1. AgLuTe2 in P-421m: HISS computed smallest direct gap 1.683 eV
2. Bi2CdSn in I-42d: PET-MAD-S 1.6 (machine-learned potential) bulk elastic modulus 38 GPa
3. Ge2Na2O7Zr in P-1: DFT-PBEsol computed largest spacing between adjacent energy levels near the Fermi level 3.788 eV, computed energy of the lowest unoccupied state relative to the highest occupied state 3.788 eV
4. PbSnO3 in C2/m: DFT-HSE06 computed bandgap 3.07 eV [observed: PbSnO3 (Fd-3m): band gap 2.8 eV (powder, UV-vis diffuse reflectance)]
5. Sr2Ag3In6 in P-62m: DFT-HSE06 (remark: doubtful: it includes the strain energy of another functional's geometry) ΔE_f -0.31 eV atom⁻¹
6. FePdP in P4/nmm, (100) surface, 5.4 Å film: DFT (LDA) work function φ 5.09 eV
7. Al2CoPd4Pt2 in Cm: EAM (force field) (remark: doubtful: it relaxed to a cell whose proportions differ from the given one's by over 8%) average volume per atom 14.5 Å3/atom
8. Mo4SSe15Ti2W2 in P1: r2SCAN+D3(BJ) a-axis lattice constant 6.646 Å, b 6.678 Å, unit cell dimension c 13.26 Å
9. Ag5Cu4 in Fmmm: DFT-PBEsol bulk elastic modulus 133 GPa
10. Ge2Si5Sn in P-42m, Sb dopant on a Sn site, sublattice concentration 1/4: DFT-r2SCAN a-axis lattice constant 5.638 Å, unit cell dimension c 5.611 Å, mean dopant-site bond length (CN = 4) 2.575 Å, change in average atomic volume -0.284 %
11. V2AlN in P63/mmc, neutral Al-on-V antisite, 32-atom cell, from the pure elements: MS-B86bl (remark: doubtful: it includes the strain energy of another functional's geometry) formation energy 1.17 eV
12. Ag2CoCu3(10-10) surface in P-3m1, film thickness 4.6 Å: DFT-PBEsol surface energy γ 1.45 J/m^2
13. Ag7Cu2 in R-3, neutral Cu interstitial, 36-atom cell: r2SCAN+D3(BJ)-ATM (remark: doubtful) DOS near E_F (about ±0.4 eV) 0.234 states/eV per atom
14. Rh8V(110) surface in I4/mmm, film thickness 11.3 Å: PET-OMAD-S (machine-learned potential) surface energy γ 2.38 J/m^2
15. TiNbGe in P-62m, neutral Ge vacancy (9-fold site), 27-atom cell, from the pure elements: MACE-MPA-0 (machine-learned potential) formation energy 3.71 eV
16. W4SiSe7 in Cm, far pair: rMS-RPBEl (remark: doubtful: the moment doesn't fit the electron count, so bands are partly filled on this k-mesh) total magnetic moment per cell 1.34 μB, maximum local spin moment 0.156 μB